Simulation summary

With PET-OMat-S (machine-learned potential), we obtain for Sc<sub>3</sub>Al [Pm-3m] a volume of 21.8 Å³ per atom.
With AM05, we obtain for HfPtSi<sub>2</sub> [Pmn2<sub>1</sub>] a volume of 15.2 Å³ per atom.
Calculations on CoPd2Ni2 [I4mm] with EAM (force field) yield a volume of 12.7 Å³ per atom.
Calculations on Ca<sub>6</sub>AuMg [C2/m] with PET-OMAD-S (machine-learned potential) yield a volume of 33.2 Å³ per atom.
Experimentally, KI (Fm-3m) has a volume of 43.78 Å³/atom (diffraction). With DFT (LDA), we obtain for B1 KI a volume of 39.9 Å³ per atom.
With DFT (r2SCAN), we obtain for Ge<sub>4</sub>HfSn<sub>2</sub>SiO<sub>16</sub> [P1] a volume of 16.2 Å³ per atom.
As measured, Ga (Cmcm) has a volume of 18.63 Å³/atom (220 K, diffraction). Calculations on Ga [R-3m] with DFT (r2SCAN) yield a volume of 21.6 Å³ per atom.
Calculations on AlGa<sub>2</sub>PAs<sub>2</sub> [Imm2] with SevenNet-l3i5 (machine-learned potential) yield a volume of 22.6 Å³ per atom.
In experiments on FeAlF5 (Immm), the volume is 11.71 Å³/atom (diffraction). With DFT-PBEsol, we obtain for FeAlF5 [Immm] a volume of 11.9 Å³ per atom.
Calculations on LuSc<sub>3</sub>Ga<sub>2</sub>Al<sub>2</sub>O<sub>12</sub> [R3] with DFT (r2SCAN) yield a volume of 10.3 Å³ per atom.
Calculations on Ga2In2AsSb3 [Cm] with DFT-PBEsol yield a volume of 29.9 Å³ per atom.
Calculations on ordered ZrGe<sub>0.5</sub>Si<sub>1.5</sub>N<sub>4</sub> [Pm] with MACE-MPA-0 (machine-learned potential) yield a volume of 13.0 Å³ per atom.